Simulation summary

We ran vdW-DF2 on NaAlP2Se6 (space group C2) and found that its ΔHf is -0.47 eV atom⁻¹. When Ag2ScInS4 (space group I-4) (+2.4% shear strain between [001] and [100]) is calculated with mTASK, the calculated VBM–CBM gap is 2.66 eV. When CaYIrRh3 (space group R3m) is calculated with HSEsol, the electronic density of states near the Fermi level (within about 0.2 eV) is 0.575 states/eV per atom. We ran BLYP on Ti2V3C4 (space group C2/m) and found that its electronic density of states near the Fermi level (within about 0.2 eV) is 0.450 states/eV per atom. We ran PBEsol on HSE06 bands + SOC on NaTlS (space group P3m1) and found that its directionally averaged electron mobility at room temperature is 48.44 cm²/Vs, its in-plane (basal) electron mobility at room temperature is 47.76 cm²/Vs, its μe,∥c (300 K) is 49.80 cm²/Vs, its isotropically averaged hole mobility (T = 300 K) is 10.01 cm²/Vs, its hole mobility perpendicular to the c axis at room temperature is 4.225 cm²/Vs and its hole mobility along the c axis at room temperature is 21.57 cm²/Vs. We ran TM on Ir2TiAl4 (space group R-3m) (on the lattice of Ir2CuAl4) and found that its electronic density of states near the Fermi level (within about 0.2 eV) is 0.315 states/eV per atom. We ran r2SCAN on Be2CdS2Se (space group Cmc21) and found that its static k value is 9.2. When ZnGa2SiN4 (space group I-42m) (on the lattice of ZnIn2SiN4) is calculated with r2SCAN (remark: without LO-TO splitting), the highest phonon wavenumber at q = 0 (without LO–TO splitting) is 665 1/cm. When YCoIrGe2 (space group I-4m2) is calculated with r2SCAN, the elastic constant C33 is 247.1 GPa, the elastic constant C44 is 85.62 GPa, the Poisson's ratio νH in the Hill approximation is 0.270, the longitudinal sound speed in the polycrystalline material is 5.196 km s⁻¹, the vt (polycrystal) is 2.917 km s⁻¹ and the θD^el is 378.6 K. When monoclinic barium bismuth oxide (space group C2/m) (+2% biaxial strain in the (001) plane) is calculated with MS-PBEl (remark: doubtful: the gap is so narrow that the bands may be crossed or inverted), the calculated VBM–CBM gap is 0.05 eV. We ran r²SCAN+D4 on inverse perovskite La3InO and found that its V/N is 26.1 Å^3/atom. We ran HSE06 on MgCu4P2 (space group P42/mnm) and found that its electronic density of states near the Fermi level (within about 0.4 eV) is 0.086 states/eV per atom. We ran HSE06 on CsLiZnO2 (space group P3m1) and found that its calculated VBM–CBM gap is 3.33 eV. When CsAlTe2 (space group C2/c) is calculated with PET-OMat-S (machine-learned potential), the θD^el is 98.78 K. We ran r²SCAN+rVV10 on Zr3GaC (space group Pm-3m) and found that its V/N is 18.1 Å^3/atom. In the lab, NbNi3 (I4/mmm) shows a volume of 12.14 Å³/atom (diffraction). We ran HSE06 on γ''-NbNi3 (space group I4/mmm) and found that its V/N is 11.9 Å^3/atom. We ran PBEsol on molybdenum(VI) sulfide (space group Imma) (-1% biaxial strain in the (001) plane) (remark: without LO-TO splitting) and found that its highest phonon wavenumber at q = 0 (without LO–TO splitting) is 468 1/cm. When V5MoSi2 (space group P-4m2) is calculated with PBEsol (remark: doubtful: the average over energy may be far from the value at the Fermi level itself, and can even change the other way), the electronic density of states near the Fermi level (within about 0.2 eV) is 1.225 states/eV per atom. When W4SeTe7 (space group Cm) is calculated with r²SCAN+rVV10, the lowest zone-center optical phonon frequency (negative if imaginary) is 21.32 1/cm. We ran r2SCAN on Li4NBr (space group R-3m) and found that its effective mass of electrons is 0.40 m0. We ran HSE06 on B3PAsSb (space group Cm) and found that its calculated VBM–CBM gap is 1.30 eV. When MgZr3N (space group Pmmm) is calculated with MACE-MPA-0 (machine-learned potential), the V/N is 19.1 Å^3/atom. In experiments on YNbO4 (C2/c), the band gap is 4.1 eV (powder, absorption edge and luminescence excitation). We ran RS-DDH on yttrium orthoniobate (space group P21/c) and found that its calculated VBM–CBM gap is 3.95 eV. When BaPdIn (space group P-6m2) is calculated with SG4, the ΔHf is -0.47 eV atom⁻¹. We ran r2SCAN on Ga5As4Sb (space group I-4m2) and found that its calculated VBM–CBM gap is 0.58 eV. We ran PBEsol on indium oxide fluoride (space group P21/c) (on the lattice of ScOF) and found that its calculated VBM–CBM gap is 1.22 eV. We ran optB88-vdW on Ga2Sb4N3As3 (space group Pmm2) and found that its V/N is 20.7 Å^3/atom. When NbVMo2 (space group Imm2) is calculated with BEEF-vdW, the electronic density of states near the Fermi level (within about 0.2 eV) is 0.702 states/eV per atom and the avg. Fermi velocity vF is 5.279 10⁵ m/s. When unstrained Nb2O5 (C2/m) is measured, the volume is 14.64 Å³/atom (diffraction). When R-Nb2O5 (space group C2/m) (+2% uniaxial strain along [010]) is calculated with r2SCAN, the V/N is 14.1 Å^3/atom. When CaAl2C2 (space group P-3m1) (at 8 GPa) is calculated with PET-OMat-S+D3(BJ) (machine-learned potential), the mean phonon thermal conductivity κph at a temperature of 300 K is 39.03 W m-1 K-1, the κph(300 K) perpendicular to the c axis is 44.86 W m-1 K-1, the κL along the c axis at room temperature is 27.37 W m-1 K-1 and the isotopically pure lattice thermal conductivity κ_pure at room temperature, averaged over x, y and z is 40.23 W m-1 K-1. When PtNiSi2 (space group P4mm) is calculated with HSE06 (remark: doubtful: it includes the strain energy of another functional's geometry), the ΔHf is -0.57 eV atom⁻¹. When Hf2Se3Te (space group P3m1) (-1.5% uniaxial strain along [1-100]) is calculated with SOGGA, the electronic density of states near the Fermi level (within about 0.2 eV) is 0.197 states/eV per atom.